First-principles data

| formula | symmetry | case | theory | remark | result | experiment |
|---|---|---|---|---|---|---|
| B2 YZn | Pm-3m | - | PBEsol | - | modulus of rigidity (Hill average) 35.08 GPa; E_Hill 89.55 GPa; second-order elastic constant C11 96.75 GPa; second-order elastic constant C12 51.67 GPa; second-order elastic constant C44 47.20 GPa; Poisson's ratio from the Hill-averaged bulk and shear moduli 0.276 | C11 94 GPa, C12 46.5 GPa (single crystal, single-crystal measurement), C44 47.3 GPa (single crystal, single-crystal measurement) |
| MgCdAg2 | P4/mmm | - | PBE | doubtful: the cell and its end members may not have kept one structure | enthalpy of mixing ΔH_mix from the Pm-3m end members MgAg and CdAg -7.902 meV per atom | - |
| TiSiO4 | I-4m2 | - | r²SCAN | doubtful: the cell's symmetry or starting geometry may have kept it from a lower structure | effective mass of electrons 3.84 m_0 | - |
| Ta | Im-3m | +0.75% biaxial strain in the (001) plane | PET-MAD-S 1.6 (machine-learned potential) | - | strain energy E_s 0.793 meV per atom; mean in-plane stress σ_∥ (positive = tensile) 0.884 GPa | - |
| hcp Li | - | +3% uniaxial deformation along [0001] | PBEsol | - | mass density 0.555 g/cc | unstrained Li (hcp, P63/mmc): density 0.544 g/cm³ (78 K, X-ray diffraction) |
| HfPd2In | Fm-3m | - | PBEsol | - | mean atomic volume 17.2 A^3/atom | - |
| ordered Ga0.5Al0.5As | P3m1 | - | PET-OMAD-S (machine-learned potential) | - | mean atomic volume 22.8 A^3/atom | - |
| ScAu2 | I4/mmm | - | PBEsol | - | intrinsic resistivity at 300 K 9.6 μΩ·cm | - |
| orthorhombic FeSe2 | - | (100) plane strained biaxially by +2.4% | PET-MAD-S 1.6 (machine-learned potential) | - | strain energy E_s 14.52 meV per atom; mean in-plane stress σ_∥ (positive = tensile) 5.595 GPa | - |
| ordered Si0.5Ge0.5 | Pmma | (001) plane strained biaxially by -0.5% | Tersoff (force field) | - | strain energy E_s 0.505 meV per atom; mean in-plane stress σ_∥ (positive = tensile) -0.764 GPa | - |
| ScGaN2 | R-3m | +1% biaxial strain in the (0001) plane | RPBE | - | strain energy E_s 2.886 meV per atom; mean in-plane stress σ_∥ (positive = tensile) 4.391 GPa | - |
| wurtzite ZnS | - | - | SCAN | - | theoretical bandgap energy 2.77 eV | band gap 3.91 eV (2H, 2 K, gap at Gamma) |
| AlBNP | P3m1 | -0.5% uniaxial deformation along [11-20] | PBE | - | theoretical bandgap energy 1.28 eV | - |
| Li7Zn | P-6m2 | - | PBEsol | - | density of states N(E) averaged over approximately E_F ± 0.4 eV 0.422 states/eV per atom; highest Γ-point phonon frequency of the simulation cell 378.4 cm^-1 | - |
| 2H-SnS2 | P-3m1 | -3% biaxial strain in the (0001) plane, other dimensions held | PBE+D3 | - | effective mass of electrons 0.34 m_0 | - |
| wurtzite GaN | P63mc | +1.5% biaxial strain in the (0001) plane | PET-OMAD-S (machine-learned potential) | - | κ_l,avg (300 K) 173.5 W/mK; lattice thermal conductivity κ_⊥ (normal to c) at 300 K 175.2 W/mK; κ_ph ∥ c at 300 K 170.1 W/mK; directionally averaged lattice thermal conductivity at 300 K without isotope scattering 228.8 W/mK | GaN (P63mc): thermal conductivity 2 W/(cm K) (single crystal, 1e+18 carriers per cm³, in the basal plane, 298 K, n-type, laser flash); unstrained GaN (P63mc): thermal conductivity 2 W/(cm K) (300 K), thermal conductivity 200 W/(m K) (along c) |